First-principles data

HSE06 predicts that La2O(CN2)2 in C2/c, monoclinic has an optical dielectric constant of 4.12, an index of refraction (n) of 2.03, a birefringence magnitude of 0.275, a sub-bandgap reflectance of 0.115 and an electronic polarisability of 15.2 Å³ per formula unit.

Measurements on KNaFeSi4O10 (P-1) find a refractive index of 1.567 (fenaksite, at 589 nm, greatest principal value, natural sample). HSE06 predicts that fenaksite (KNaFeSi4O10) has an optical dielectric constant of 2.40, an index of refraction (n) of 1.55, a birefringence magnitude of 0.029, a sub-bandgap reflectance of 0.046 and an electronic polarisability of 17.8 Å³ per formula unit.

r2SCAN and r2SCAN+rVV10 predicts that Cs2MoS4 in Pnma, orthorhombic has an optical dielectric constant of 4.01, an ionic dielectric constant ε_ion of 2.53, an index of refraction (n) of 2.00, a birefringence magnitude of 0.047, a sub-bandgap reflectance of 0.111 and an electronic polarisability of 27.4 Å³ per formula unit.

r²SCAN predicts that Sn2O(CN2) in Pccn has an optical dielectric constant of 5.66, an ionic dielectric constant ε_ion of 29.1, an index of refraction (n) of 2.38, a birefringence magnitude of 0.272, a sub-bandgap reflectance of 0.167 and an electronic polarisability of 14.9 Å³ per formula unit.

HSE06 gives LiPr2(CN2)2F3 in C2/c, monoclinic an optical dielectric constant of 3.51, an index of refraction (n) of 1.87, a birefringence magnitude of 0.391, a sub-bandgap reflectance of 0.092 and an electronic polarisability of 16.1 Å³ per formula unit.

Experiment gives CsPbF3 (Pm-3m) a refractive index of 1.599 (powder, at 589 nm, grain immersion). HSE06 predicts that cubic CsPbF3 in Pm-3m has an optical dielectric constant of 2.72, an index of refraction (n) of 1.65, a birefringence magnitude of 0.000, a sub-bandgap reflectance of 0.060 and an electronic polarisability of 9.82 Å³ per formula unit.

r2SCAN+U and HSE06 predicts that FeCrF6 in R-3, rhombohedral has an optical dielectric constant of 2.63, an ionic dielectric constant ε_ion of 4.10, an index of refraction (n) of 1.62, a birefringence magnitude of 0.028, a sub-bandgap reflectance of 0.056 and an electronic polarisability of 8.10 Å³ per formula unit.

HSE06 gives Rb2MnBr4 in I4/mmm, tetragonal an optical dielectric constant of 2.96, an index of refraction (n) of 1.72, a birefringence magnitude of 0.038, a sub-bandgap reflectance of 0.070 and an electronic polarisability of 22.4 Å³ per formula unit.